First-principles data

HSE06 predicts that BaSrNi2Zn2Ge4 (C222) (at 12 GPa) has a V/N of 17.2 Å^3/atom. LAK predicts that TlSr2BiO5 (Immm) has a V/N of 17.7 Å^3/atom. PBEsol predicts that Ba2Zn2PSbO (Cm) has a V/N of 23.0 Å^3/atom. PET-OMat-S (machine-learned potential) predicts that Sc4NiPt2Au (R-3m) has a V/N of 18.0 Å^3/atom. SevenNet-0 (machine-learned potential) predicts that the barium aluminum silver oxide Ba2AlAgO4 (P4/mmm) has a V/N of 16.4 Å^3/atom. SevenNet-0 (machine-learned potential) predicts that Cu2NI (P-6m2) has a V/N of 19.8 Å^3/atom. In the lab, unstrained TbCuAs2 (P4/nmm) shows a volume of 18.83 Å³/atom (293 K, diffraction). PBEsol gives the terbium copper arsenide TbCuAs2 (P4/nmm) (+1.5% biaxial strain parallel to (001)) a V/N of 18.2 Å^3/atom. In the lab, unstrained BaBiO3 (R-3) shows a volume of 16.58 Å³/atom (diffraction). SCAN+rVV10 predicts that rhombohedral BaBiO3 (uniaxial strain ε = -1% along [0001]) has a V/N of 16.4 Å^3/atom. EAM (force field) gives TaPd (P4/nmm) (remark: doubtful: it relaxed to a cell whose proportions differ from the given one's by over 8%) a V/N of 17.1 Å^3/atom. r2SCAN gives the Ti-Mo compound Ti5Mo3 (P4/mmm) (uniaxial strain ε = -2.25% along [001]) a V/N of 16.2 Å^3/atom. PBEsol gives the Mn-Ni-Co compound Mn2Ni5Co (P3m1) a V/N of 10.3 Å^3/atom. LDA gives the Ti-Mn-Fe compound Ti2MnFe (Fm-3m) (remark: doubtful) a V/N of 12.1 Å^3/atom. GFN1-xTB (tight binding) predicts that the zirconium molybdenum tin selenide ZrMo2SnSe8 (P2/m) (remark: doubtful: it relaxed to a cell whose proportions differ from the given one's by over 8%) has a V/N of 20.8 Å^3/atom. MACE-MPA-0+D3(BJ) (machine-learned potential) predicts that tetragonal CHN (I4mm) (at 4 GPa) has a V/N of 9.1 Å^3/atom. PET-MAD-S 1.6 (machine-learned potential) predicts that the Y-Zn-In compound Y2ZnIn (Amm2) has a V/N of 25.8 Å^3/atom. PBEsol gives the tin silicide SnSi4 (I-4m2) a V/N of 22.5 Å^3/atom. Experimentally, Cu2CdSnSe4 (I-42m) has a volume of 24.26 Å³/atom (diffraction). PET-OMat-S (machine-learned potential) gives the copper cadmium tin selenide Cu2CdSnSe4 (Pmm2) a V/N of 25.5 Å^3/atom. r2SCAN predicts that Hf2CoAl3 (Cmmm) has a V/N of 16.3 Å^3/atom. PET-OMat-S (machine-learned potential) predicts that BeSc2SiN4 (I-42m) has a V/N of 11.5 Å^3/atom. r2SCAN gives the Pt-Al compound Pt7Al (Fm-3m) a V/N of 15.1 Å^3/atom. MACE-MPA-0 (machine-learned potential) gives the palladium cobalt silicide PdCo2Si4 (R-3m) a V/N of 13.7 Å^3/atom. r2SCAN gives Co2ZrSi2 (I4/mmm) (-1% uniaxial strain along [100]) a V/N of 13.2 Å^3/atom. PBEsol gives the Mg-Sc-Fe compound MgSc2Fe (P4/mmm) a V/N of 18.8 Å^3/atom. PBEsol predicts that the Nb-W-Ru-Co compound NbWRuCo5 (Pmm2) has a V/N of 11.8 Å^3/atom.